DFT results

SrCeAs$_{2}$ (P6$_{3}$/mmc); r²SCAN+rVV10; n-type DOS effective mass: 22 m_0; N$_{C}$ (300 K): 2.5e+21 cm^-3; CB1–CB2 separation: 0.00 eV; hole effective mass m$_{h}$*: 1.4 m_0; hole density-of-states effective mass: 5.6 m_0; effective density of states at the valence band edge at 300 K: 3.3e+20 cm^-3
CsCaNpCl$_{6}$ (P$\bar{3}$1c); r²SCAN+rVV10; n-type DOS effective mass: 29 m_0; N$_{C}$ (300 K): 3.9e+21 cm^-3; energy separation to the next conduction band of the same spin: 0.00 eV; spin splitting between the conduction band edges: 0.84 eV; hole density-of-states effective mass: 23 m_0; effective density of states at the valence band edge at 300 K: 2.8e+21 cm^-3
calcium magnesium manganese hydride CaMg2MnH8 (P-3m1, trigonal); r²SCAN; n-type DOS effective mass: 3.2 m_0; N$_{C}$ (300 K): 1.4e+20 cm^-3; energy separation to the next conduction band of the same spin: 2.43 eV; hole effective mass m$_{h}$*: 4.1 m_0; hole density-of-states effective mass: 9.5 m_0; effective density of states at the valence band edge at 300 K: 7.4e+20 cm^-3
2H-MoSe2 (P63/mmc); r²SCAN+rVV10; n-type DOS effective mass: 2.3 m_0; N$_{C}$ (300 K): 9e+19 cm^-3; CB1–CB2 separation: 0.00 eV; hole effective mass m$_{h}$*: 0.97 m_0; hole density-of-states effective mass: 0.95 m_0; effective density of states at the valence band edge at 300 K: 2.3e+19 cm^-3; vs experiment: MoSe2 (P63/mmc): hole mass 0.6 m_e (monolayer, 80 K, micro-ARPES)
Cs$_{3}$Mo$_{2}$Br$_{9}$ (P6$_{3}$/mmc); r²SCAN+U+rVV10; n-type DOS effective mass: 4.0 m_0; N$_{C}$ (300 K): 2e+20 cm^-3; energy separation to the next conduction band of the same spin: 0.00 eV; hole effective mass m$_{h}$*: 5.8 m_0; hole density-of-states effective mass: 7.3 m_0; effective density of states at the valence band edge at 300 K: 4.9e+20 cm^-3
Rb$_{6}$BaBr$_{8}$ (Fm$\bar{3}$m); r²SCAN+rVV10; n-type DOS effective mass: 0.40 m_0; N$_{C}$ (300 K): 6.3e+18 cm^-3; CB1–CB2 separation: 0.71 eV; hole effective mass m$_{h}$*: 9.2 m_0; hole density-of-states effective mass: 12 m_0; effective density of states at the valence band edge at 300 K: 9.8e+20 cm^-3
Na$_{4}$NiU$_{3}$N$_{8}$ (C2/m); r²SCAN; n-type DOS effective mass: 5.2 m_0; N$_{C}$ (300 K): 3e+20 cm^-3; CB1–CB2 separation: 0.28 eV; hole effective mass m$_{h}$*: 6.2 m_0; hole density-of-states effective mass: 13 m_0; effective density of states at the valence band edge at 300 K: 1.2e+21 cm^-3
CsSr$_{2}$Br$_{5}$ (Immm); r²SCAN+rVV10; n-type DOS effective mass: 0.84 m_0; N$_{C}$ (300 K): 1.9e+19 cm^-3; CB1–CB2 separation: 0.27 eV; hole effective mass m$_{h}$*: 8.8 m_0; hole density-of-states effective mass: 9.4 m_0; effective density of states at the valence band edge at 300 K: 7.2e+20 cm^-3
In$_{4}$P$_{6}$N$_{12}$S (Cm); r²SCAN; n-type DOS effective mass: 1.4 m_0; N$_{C}$ (300 K): 4.1e+19 cm^-3; CB1–CB2 separation: 0.19 eV; hole effective mass m$_{h}$*: 1.9 m_0; hole density-of-states effective mass: 2.9 m_0; effective density of states at the valence band edge at 300 K: 1.2e+20 cm^-3
CsPaOBr$_{4}$ (C2/m); r²SCAN+rVV10; n-type DOS effective mass: 20 m_0; N$_{C}$ (300 K): 2.2e+21 cm^-3; CB1–CB2 separation: 0.19 eV; hole effective mass m$_{h}$*: 1.4 m_0; hole density-of-states effective mass: 1.6 m_0; effective density of states at the valence band edge at 300 K: 5.1e+19 cm^-3
Mg3P2 (P-3m1); r²SCAN; n-type DOS effective mass: 0.56 m_0; N$_{C}$ (300 K): 1e+19 cm^-3; CB1–CB2 separation: 3.02 eV; hole effective mass m$_{h}$*: 0.43 m_0; hole density-of-states effective mass: 0.77 m_0; effective density of states at the valence band edge at 300 K: 1.7e+19 cm^-3
AlTi$_{2}$V$_{2}$S$_{8}$ (Imm2); r²SCAN; n-type DOS effective mass: 1.6 m_0; N$_{C}$ (300 K): 5.2e+19 cm^-3; energy separation to the next conduction band of the same spin: 0.10 eV; hole effective mass m$_{h}$*: 4.2 m_0; hole density-of-states effective mass: 3.3 m_0; effective density of states at the valence band edge at 300 K: 1.5e+20 cm^-3
LiPbYF$_{6}$ (P$\bar{3}$1c); r²SCAN; n-type DOS effective mass: 2.4 m_0; N$_{C}$ (300 K): 9.4e+19 cm^-3; CB1–CB2 separation: 0.31 eV; hole effective mass m$_{h}$*: 1.6 m_0; hole density-of-states effective mass: 1.7 m_0; effective density of states at the valence band edge at 300 K: 5.6e+19 cm^-3
potassium bismuth uranium sulfide K2Bi2US6 (C2/m, monoclinic); r²SCAN+rVV10; n-type DOS effective mass: 11 m_0; N$_{C}$ (300 K): 8.7e+20 cm^-3; energy separation to the next conduction band of the same spin: 0.00 eV; hole effective mass m$_{h}$*: 16 m_0; hole density-of-states effective mass: 8.9 m_0; effective density of states at the valence band edge at 300 K: 6.7e+20 cm^-3
C$_{14}$H$_{17}$ClN$_{2}$O$_{3}$ (P$\bar{1}$); r²SCAN+rVV10; n-type DOS effective mass: 5.2 m_0; N$_{C}$ (300 K): 3e+20 cm^-3; CB1–CB2 separation: 0.12 eV; hole effective mass m$_{h}$*: 8.2 m_0; hole density-of-states effective mass: 9.6 m_0; effective density of states at the valence band edge at 300 K: 7.5e+20 cm^-3
Cs2Na(NH2)3 (P42/m); r²SCAN; n-type DOS effective mass: 0.48 m_0; N$_{C}$ (300 K): 8.3e+18 cm^-3; CB1–CB2 separation: 0.78 eV; hole effective mass m$_{h}$*: 5.0 m_0; hole density-of-states effective mass: 8.2 m_0; effective density of states at the valence band edge at 300 K: 5.8e+20 cm^-3
BeCdSn2As4 (I-4); r²SCAN+rVV10; n-type DOS effective mass: 0.059 m_0; N$_{C}$ (300 K): 3.6e+17 cm^-3; CB1–CB2 separation: 0.79 eV; hole effective mass m$_{h}$*: 0.31 m_0; hole density-of-states effective mass: 0.76 m_0; effective density of states at the valence band edge at 300 K: 1.7e+19 cm^-3
La$_{2}$PdTe$_{3}$ (Pnma); r²SCAN+rVV10; n-type DOS effective mass: 1.1 m_0; N$_{C}$ (300 K): 3.1e+19 cm^-3; CB1–CB2 separation: 0.00 eV; hole effective mass m$_{h}$*: 0.53 m_0; hole density-of-states effective mass: 0.97 m_0; effective density of states at the valence band edge at 300 K: 2.4e+19 cm^-3
LiPb$_{2}$NpTe$_{4}$ (P2/m); r²SCAN+rVV10; n-type DOS effective mass: 0.75 m_0; N$_{C}$ (300 K): 1.6e+19 cm^-3; energy separation to the next conduction band of the same spin: 0.21 eV; spin splitting between the conduction band edges: 0.53 eV; hole effective mass m$_{h}$*: 0.37 m_0; hole density-of-states effective mass: 0.69 m_0
K2EuGeSe5 (P21/c); r²SCAN+rVV10; n-type DOS effective mass: 1.1 m_0; N$_{C}$ (300 K): 2.9e+19 cm^-3; energy separation to the next conduction band of the same spin: 0.00 eV; spin splitting between the conduction band edges: 0.02 eV; hole density-of-states effective mass: 24 m_0; effective density of states at the valence band edge at 300 K: 3e+21 cm^-3
NaMgUCl$_{6}$ (P$\bar{3}$1c); r²SCAN+U; n-type DOS effective mass: 9.9 m_0; N$_{C}$ (300 K): 7.8e+20 cm^-3; energy separation to the next conduction band of the same spin: 0.00 eV; spin splitting between the conduction band edges: 0.49 eV; hole density-of-states effective mass: 33 m_0; effective density of states at the valence band edge at 300 K: 4.8e+21 cm^-3
C$_{11}$H$_{12}$Cl$_{4}$CuN$_{2}$ (C2/c); r²SCAN+rVV10; n-type DOS effective mass: 15 m_0; N$_{C}$ (300 K): 1.4e+21 cm^-3; energy separation to the next conduction band of the same spin: 0.00 eV; spin splitting between the conduction band edges: 1.19 eV; hole effective mass m$_{h}$*: 14 m_0; hole density-of-states effective mass: 6.9 m_0
CuTa$_{2}$F$_{12}$ (P$\bar{1}$); r²SCAN+rVV10; n-type DOS effective mass: 29 m_0; N$_{C}$ (300 K): 3.9e+21 cm^-3; energy separation to the next conduction band of the same spin: 2.99 eV; spin splitting between the conduction band edges: 3.00 eV; hole density-of-states effective mass: 22 m_0; effective density of states at the valence band edge at 300 K: 2.5e+21 cm^-3
Sr$_{3}$AlAs$_{3}$ (Pnma); r²SCAN+rVV10; n-type DOS effective mass: 0.57 m_0; N$_{C}$ (300 K): 1.1e+19 cm^-3; CB1–CB2 separation: 0.07 eV; hole effective mass m$_{h}$*: 0.62 m_0; hole density-of-states effective mass: 0.88 m_0; effective density of states at the valence band edge at 300 K: 2.1e+19 cm^-3
Sr2InAlTe5 (Cmc21); r²SCAN+rVV10; n-type DOS effective mass: 1.7 m_0; N$_{C}$ (300 K): 5.7e+19 cm^-3; CB1–CB2 separation: 0.13 eV; hole effective mass m$_{h}$*: 1.1 m_0; hole density-of-states effective mass: 1.8 m_0; effective density of states at the valence band edge at 300 K: 6.1e+19 cm^-3
Na4PrPu3S8 (R-3m); r²SCAN; n-type DOS effective mass: 15 m_0; N$_{C}$ (300 K): 1.5e+21 cm^-3; energy separation to the next conduction band of the same spin: 0.00 eV; spin splitting between the conduction band edges: 0.78 eV; hole effective mass m$_{h}$*: 45 m_0; hole density-of-states effective mass: 17 m_0
Na$_{2}$UGeTe$_{4}$ (P2/m); r²SCAN+rVV10; n-type DOS effective mass: 4.0 m_0; N$_{C}$ (300 K): 2e+20 cm^-3; energy separation to the next conduction band of the same spin: 0.21 eV; spin splitting between the conduction band edges: 0.95 eV; hole effective mass m$_{h}$*: 0.96 m_0; hole density-of-states effective mass: 2.4 m_0
Gd$_{6}$MnSi$_{2}$S$_{14}$ (P3); r²SCAN; n-type DOS effective mass: 2.3 m_0; N$_{C}$ (300 K): 9e+19 cm^-3; energy separation to the next conduction band of the same spin: 0.09 eV; hole effective mass m$_{h}$*: 14 m_0; hole density-of-states effective mass: 11 m_0; effective density of states at the valence band edge at 300 K: 8.7e+20 cm^-3
SrEr$_{2}$O$_{4}$ (Pnma); r²SCAN; n-type DOS effective mass: 0.78 m_0; N$_{C}$ (300 K): 1.7e+19 cm^-3; CB1–CB2 separation: 0.40 eV; hole effective mass m$_{h}$*: 2.6 m_0; hole density-of-states effective mass: 2.6 m_0; effective density of states at the valence band edge at 300 K: 1.1e+20 cm^-3
C$_{7}$H$_{3}$NO$_{6}$U (P2$_{1}$2$_{1}$2$_{1}$); r²SCAN+rVV10; n-type DOS effective mass: 41 m_0; N$_{C}$ (300 K): 6.5e+21 cm^-3; CB1–CB2 separation: 0.00 eV; hole effective mass m$_{h}$*: 10 m_0; hole density-of-states effective mass: 8.1 m_0; effective density of states at the valence band edge at 300 K: 5.8e+20 cm^-3
AuAsO$_{4}$ (I$\bar{4}$); r²SCAN; n-type DOS effective mass: 7.7 m_0; N$_{C}$ (300 K): 5.4e+20 cm^-3; CB1–CB2 separation: 1.07 eV; hole effective mass m$_{h}$*: 6.3 m_0; hole density-of-states effective mass: 16 m_0; effective density of states at the valence band edge at 300 K: 1.6e+21 cm^-3
TiGeO4 (I-4m2); r²SCAN; n-type DOS effective mass: 3.3 m_0; N$_{C}$ (300 K): 1.5e+20 cm^-3; CB1–CB2 separation: 1.54 eV; hole effective mass m$_{h}$*: 3.0 m_0; hole density-of-states effective mass: 3.8 m_0; effective density of states at the valence band edge at 300 K: 1.8e+20 cm^-3